According to DFT-HSE06, GaBN₂ [P3m1] has a computed minimum vertical band gap of 4.785 eV and a hole effective mass mh* harmonically averaged over directions of 0.691 m₀.
At the DFT-HSE06 level, Ca3V2O8 [C2/m] shows a computed minimum vertical band gap of 5.303 eV. In experiments on Ca3V2O8 (R3c), the optical gap is 3.55 eV (powder, UV-vis diffuse reflectance onset).
According to DD-r2SCANH, magnesium silicon nitride [Cm] has a computed minimum vertical band gap of 4.682 eV. In experiments on MgSiN2 (Pna21), the smallest direct gap is 6.35 eV (film, optical transmittance).
At the HSE06+D3 level, AsS [C2/c] shows a computed minimum vertical band gap of 2.739 eV.